First-principles data

V4Mn (R-3m) was studied in r2SCAN, where its mean density of states in a window of roughly ±0.2 eV centred on E_F equals 1.016 states/eV per atom.
EuMg2Au2 (I4/mmm) was studied in r2SCAN, where its mean density of states in a window of roughly ±0.2 eV centred on E_F equals 0.786 states/eV per atom, its near-E_F spin polarization equals 46.76 % and its maximum local spin moment equals 6.525 μ_B.
Within BEEF-vdW, In4NAs3 (Pmm2) is found to have a mean density of states in a window of roughly ±0.2 eV centred on E_F of 0.050 states/eV per atom.
Fe5Pt4Ni (P4/mmm) (-0.75% uniaxial strain along [001]) was studied in HSE12s, where its mean density of states in a window of roughly ±0.2 eV centred on E_F equals 0.402 states/eV per atom, its near-E_F spin polarization equals -48.20 % and its maximum local spin moment equals 3.557 μ_B.
ordered Hf0.2Zr0.8N (I4/mmm) (+2.25% biaxial strain in the (110) plane, other dimensions held) was studied in PBEsol, where its mean density of states in a window of roughly ±0.2 eV centred on E_F equals 0.336 states/eV per atom, its strain energy equals 23.51 meV per atom and its average in-plane stress (σ_xx + σ_yy)/2 (tensile > 0) equals 13.74 GPa.
TaW4Mo4 (I4/mmm) was studied in HISS, where its mean density of states in a window of roughly ±0.2 eV centred on E_F equals 0.326 states/eV per atom.
Mo3B2 (P4/mbm) was studied in r2SCAN, where its mean density of states in a window of roughly ±0.2 eV centred on E_F equals 0.466 states/eV per atom.
Within HSE06, L10 NiPt (P4/mmm) is found to have a mean density of states in a window of roughly ±0.2 eV centred on E_F of 0.324 states/eV per atom, a near-E_F spin polarization of -35.18 % and a maximum local spin moment of 1.219 μ_B. Measurements on Ni0.5Pt0.5 (alloy, Fm-3m) find an ordered moment of 0.28 μB (for Ni, magnetic diffuse neutron scattering).
Within PBEsol, Fe4Ti3Si (Im-3m) (at 5 GPa) is found to have a mean density of states in a window of roughly ±0.2 eV centred on E_F of 0.188 states/eV per atom.
Within r2SCAN+D3(BJ), GeSiC (Ima2) (at 6 GPa) is found to have a mean density of states in a window of roughly ±0.2 eV centred on E_F of 0.333 states/eV per atom.
Sn4GeSi3 (Cm) (+1.6% biaxial strain in the (001) plane) was studied in r2SCAN, where its mean density of states in a window of roughly ±0.2 eV centred on E_F equals 0.037 states/eV per atom, its strain energy equals 4.743 meV per atom and its average in-plane stress (σ_xx + σ_yy)/2 (tensile > 0) equals 1.757 GPa.
Within r2SCAN, Ca2HfNb3Ir4 (C222) (at 2 GPa) is found to have a mean density of states in a window of roughly ±0.2 eV centred on E_F of 0.353 states/eV per atom.
Within HSE12s, Ta4RhNi (I422) is found to have a mean density of states in a window of roughly ±0.2 eV centred on E_F of 0.642 states/eV per atom.
Within PBEsol, Mo5Pd (P4/mmm) is found to have a mean density of states in a window of roughly ±0.2 eV centred on E_F of 1.047 states/eV per atom.
MnPd2Ni (P4/mmm) was studied in r2SCAN+rVV10 (remark: not the ground state), where its mean density of states in a window of roughly ±0.2 eV centred on E_F equals 0.834 states/eV per atom, its average v_F equals 3.046 10⁵ m/s, its near-E_F spin polarization equals -70.74 %, its maximum local spin moment equals 4.201 μ_B and its m_L (most magnetic element) equals 0.011 μ_B.
Within r2SCAN, Ta3Co5 (Cmmm) (at 4 GPa) is found to have a mean density of states in a window of roughly ±0.2 eV centred on E_F of 0.850 states/eV per atom.